revPBE run on AgAuNi2 (P2/m, #10) finished: ΔHf = 0.2 eV/atom
DFT-PBE run on IrTe2 (iridium ditelluride) (P-3m1, #164), (11-20) biaxial strain, ε = +1.5% finished: density of states N(E) averaged over approximately EF ± 0.2 eV = 0.581 states/eV per atom, avg. Fermi velocity vF = 5.483 10⁵ m/s
DFT-PBEsol run on Al3N8V3 (Pm, #6) finished: volume = 12 Å³/atom
DFT-PBEsol run on NaCl-type lanthanum monophosphide, (001) biaxial strain, ε = +3% (remark: without LO-TO splitting) finished: highest optical phonon frequency at Γ = 199 cm-1
CHGNet 0.3.0 (machine-learned potential) run on Ti (titanium) (P6/mmm, #191) finished: volume = 17 Å³/atom; vs observed: Ti (P63/mmc): volume 17.64 Å³/atom (diffraction)
PBE+D3(BJ) run on ZrHfSe4 (P-3m1) (remark: doubtful: the gap is so narrow that the bands may be crossed or inverted) finished: computed minimum direct energy gap = 0.987 eV
HSE06@PBE run on GeO4Si (P2/c, #13), (001) biaxial strain, ε = +1% finished: computed minimum direct energy gap = 4.570 eV
DFT (LDA) run on Cr2CuGaSe6 (R3, #146), [0001] axis strained uniaxially by -0.5% finished: magnetic moment per atom = 0.4 μB per atom
DFT-PBEsol run on AsCo8Sb3 (P4mm, #99) finished: magnetic moment per atom = 0.4 μB per atom
PET-OMat-S (machine-learned potential) run on FeSi2 (P6/mmm) finished: volume = 13 Å³/atom; vs observed: FeSi2 (P4/mmm): volume 12.47 Å³/atom (diffraction)
MACE-MPA-0+D3(BJ) (machine-learned potential) run on AlLu2O6Sc (P-6m2, #187) finished: VRH shear modulus G = 77.74 GPa, Young's modulus E in the Hill approximation = 202.5 GPa, elastic tensor component C11 = 261.7 GPa, elastic tensor component C12 = 136.8 GPa, elastic tensor component C13 = 126.0 GPa, elastic tensor component C33 = 238.3 GPa
DFT-r2SCAN run on Ge3SnTe4 (P4/mmm, #123) finished: ΔHf = 0.0 eV/atom
optB88-vdW run on GeHf2O8Sn (Cmm2, #35), under 8 GPa pressure finished: directional harmonic mean hole mass ⟨1/mh*⟩⁻¹ = 1.899 m₀
mBJ run on ZrHf2O6 (C222) finished: conduction-band effective mass = 1.30 m₀
DFT-PBEsol run on AlCu2GaO4 (P-3m1, #164) finished: a-axis lattice constant = 2.909 Å, unit-cell parameter c = 11.35 Å, volumetric mass density = 5.745 g cm⁻³, mean NN distance = 1.871 Å, shortest Ga–neighbor distance in the first coordination shell = 1.972 Å, longest center-to-vertex distance in the Ga coordination polyhedron = 1.972 Å
DFT-PBEsol run on LaRe3Si2 (P6/mmm, #191) finished: a-axis lattice constant = 5.436 Å, unit-cell parameter c = 3.998 Å, volumetric mass density = 12.23 g cm⁻³, mean NN distance = 2.641 Å, shortest Si–neighbor distance in the first coordination shell = 2.541 Å, longest center-to-vertex distance in the Si coordination polyhedron = 2.541 Å